DFT (r2SCAN) run on rock salt YAs, -4.5% biaxial strain in the (001) plane finished: 300 K lattice-scattering resistivity in the basal plane = 20.17 micro-ohm cm, phonon-limited electrical resistivity ρc at 300 K = 29.74 micro-ohm cm, dimensionless electron–phonon coupling λel-ph = 0.100, electron mean free path λ (300 K) = 33.34 nm
DFT (PBEsol) run on Li₂O (Fm-3m) finished: hole effective mass (harmonic mean over directions) = 1.336 m0
DFT (PBEsol) run on Heusler LuPd₂Sn finished: mean density of states in a window of roughly ±0.2 eV centred on EF = 0.438 states/eV per atom, average band velocity magnitude at EF = 5.716 10⁵ m/s, isotropic shear modulus μ (Hill approximation) = 31.87 GPa, Young's modulus (Voigt–Reuss–Hill average) = 88.55 GPa, C11 = 155.4 GPa, C12 = 121.6 GPa
DFT (r2SCAN) run on AlIrAgCu (P3m1) finished: θD from the mean sound velocity = 333.6 K
PBEsol on HSE06 bands+SOC run on InN finished: directionally averaged electron mobility at 300 K = 5284 cm2/V·s, 300 K electron mobility parallel to the basal plane = 5492 cm2/V·s, electron mobility μe in the c direction at 300 K = 4868 cm2/V·s, electron mobility μn (avg. in strained plane, T = 300 K) = 5492 cm2/V·s, μe at 300 K (⊥ strained plane) = 4868 cm2/V·s, one-third of the trace of the hole mobility tensor at 300 K = 50.99 cm2/V·s; vs experiment: electron mobility = 3100 cm²/(V s) (300 K), electron mobility = 3200 cm²/(V s) (wurtzite, 298 K, low doping), electron mobility = 3200 cm²/(V s) (wurtzite), hole mobility = 30 cm²/(V s) (wurtzite, 300 K)
HSE06@PBE run on antifluorite Na₂S, +2% biaxial strain in the (001) plane, other dimensions held finished: theoretical Eg^dir = 3.327 eV
DFT (PBEsol) run on matlockite-type SrFCl finished: isotropic shear modulus μ (Hill approximation) = 26.78 GPa, Young's modulus (Voigt–Reuss–Hill average) = 69.11 GPa, C11 = 93.31 GPa, C12 = 29.15 GPa, C13 = 42.56 GPa; vs experiment: C11 = 93.8 GPa (ultrasonic and Brillouin scattering), C12 = 29.6 GPa (ultrasonic and Brillouin scattering)
DFT (PBEsol) run on GaAlN2 (P4/mmm), +2.4% biaxial strain in the (001) plane, other dimensions held finished: theoretical bandgap = 0.81 eV
AM05 run on NbWMo2 (Cmmm) finished: theoretical bandgap = 0.00 eV
DFT-LDA run on SrCaMg₄Sb₄ (C2/m) (remark: doubtful) finished: electron band mass = 0.29 m0
PW91 run on FeAg (P4/mmm) (remark: doubtful: it includes the strain energy of another functional's geometry) finished: mixing enthalpy (reference states: Ag and Fe, both in space group Fm-3m) = 317.4 meV/atom
DFT (PBEsol) run on shandite (Ni₃Pb₂S₂) finished: C44 = 37.77 GPa, Hill-averaged Poisson ratio = 0.321, polycrystalline longitudinal elastic wave velocity vl = 3.542 km/s, polycrystalline transverse sound velocity = 1.818 km/s, θD from the mean sound velocity = 234.8 K
DFT (PBEsol) run on BeTe (F-43m), +2.25% biaxial strain in the (001) plane (remark: without LO-TO splitting) finished: highest optical phonon frequency at Γ = 455 cm^-1; vs experiment: BeTe (F-43m): highest zone-centre phonon = 461 cm⁻¹ (film, Raman scattering)
DFT (PBEsol) run on body-centered cubic K, at 6 GPa finished: mean density of states in a window of roughly ±0.2 eV centred on EF = 0.721 states/eV per atom, average band velocity magnitude at EF = 7.011 10⁵ m/s, isotropic shear modulus μ (Hill approximation) = 3.29 GPa, Young's modulus (Voigt–Reuss–Hill average) = 9.38 GPa, C11 = 22.84 GPa, C12 = 20.47 GPa; vs experiment: K (Im-3m) at ambient pressure: Young's modulus = 3.52 GPa, C11 = 3.7 GPa (300 K); K (bcc, Im-3m) at ambient pressure: shear modulus = 1.3 GPa, C12 = 3.15 GPa (single crystal, 295 K)
DFT (PBE) run on 3C-GeC finished: mean atomic volume = 12.3 Å³/atom
DFT (PBEsol) run on tetra-auricupride (AuCu), at 3 GPa finished: volumetric change = -1.660 %
DFT (PBE) run on Ti₂Mo (P-3m1), on the lattice of W2Mo finished: mean density of states in a window of roughly ±0.2 eV centred on EF = 1.383 states/eV per atom, average band velocity magnitude at EF = 2.693 10⁵ m/s
GW (G₀W₀@PBE) run on Mg2Si (Fm-3m), -0.8% biaxial strain in the (001) plane finished: theoretical Eg^dir = 2.523 eV; vs experiment: unstrained Mg2Si (antifluorite, Fm-3m): smallest direct gap = 2.27 eV (E0 transition at k = 0, tentative assignment, electroreflectance)
Tersoff (force field) run on GeSi3 (P-4m2), +1.2% biaxial strain in the (110) plane finished: elastic strain energy = 2.666 meV/atom, average in-plane normal stress (+ tensile, − compressive) = 1.706 GPa
revPBE run on diamond (C) finished: hole effective mass (harmonic mean over directions) = 0.343 m0; vs experiment: hole mass = 1.1 m_e (diamond, single crystal, effective mass from Hall data, natural p-type, Hall measurements)
DFT (PBEsol) run on half-Heusler TiPtGe (F-43m), at 3 GPa finished: lattice parameter a = 5.885 Å, density = 10.29 g cm⁻³, mean NN distance = 2.548 Å, shortest Ge nearest-neighbour distance = 2.548 Å, d_max from Ge to its first coordination shell = 2.548 Å, volumetric change = -1.705 %; vs experiment: TiPtGe (F-43m) at ambient pressure: a = 5.935 Å (powder, diffraction)
DFT (PBEsol) run on rock salt MgSe (Fm-3m) finished: bulk modulus B = 65 GPa; vs experiment: bulk modulus = 62.8 GPa (powder, energy-dispersive X-ray diffraction under pressure)
DFT (PBEsol) run on Mg₃NF₃ (Pm-3m), +1.2% biaxial strain in the (111) plane finished: mean atomic volume = 10.9 Å³/atom; vs experiment: unstrained Mg3NF3 (Pm-3m): volume = 10.71 Å³/atom (diffraction)
DFT (PBEsol) run on GaBAs₂ (P-4m2) finished: lattice parameter a = 3.648 Å, unit cell dimension c = 5.359 Å, density = 5.363 g cm⁻³, mean NN distance = 2.210 Å, shortest As nearest-neighbour distance = 2.150 Å, d_max from As to its first coordination shell = 2.388 Å
DFT (PBEsol) run on α-GeTe (R3m) finished: C13 = 25.79 GPa, C33 = 56.41 GPa, C44 = 41.11 GPa, Hill-averaged Poisson ratio = 0.199, polycrystalline longitudinal elastic wave velocity vl = 3.731 km/s, polycrystalline transverse sound velocity = 2.288 km/s; vs experiment: Poisson's ratio = 0.27 (resonant ultrasound spectroscopy at room temperature), longitudinal speed of sound = 3437 m/s, or 3.437 km/s, transverse speed of sound = 1.74 km/s (polycrystal, 300 K, resonant ultrasound)
PET-OMAD-S (machine-learned potential) run on TaMo (Pm-3m), on the lattice of WMo finished: polycrystalline longitudinal elastic wave velocity vl = 4.900 km/s, polycrystalline transverse sound velocity = 2.123 km/s, θD from the mean sound velocity = 286.3 K
DFT (PBEsol) run on rock salt AgCl (Fm-3m) finished: mean atomic volume = 20.2 Å³/atom; vs experiment: volume = 21.33 Å³/atom (diffraction)
PW91 run on ZrPt₃ (P6₃/mmc) finished: E_form = -1.03 eV per atom
DFT (PBEsol) run on InBPSb (P3m1) finished: theoretical Eg^dir = 0.475 eV
DFT (PBEsol) run on ZrV₂C₃ (I4/mmm) finished: ρλ perpendicular to the c-axis = 8.911 10⁻¹⁶ Ω m², ρλ along the c-axis = 8.289 10⁻¹⁶ Ω m², Hill-averaged Poisson ratio = 0.223, polycrystalline longitudinal elastic wave velocity vl = 9.089 km/s, polycrystalline transverse sound velocity = 5.430 km/s, θD from the mean sound velocity = 825.6 K
PBE+D3(BJ) run on GaAlO3 (R3m), +1% biaxial strain in the (0001) plane finished: polycrystalline transverse sound velocity = 2.739 km/s, θD from the mean sound velocity = 420.2 K
DFT (PBEsol) run on NiCuAl₂ (P4/mmm) finished: bulk modulus B = 152 GPa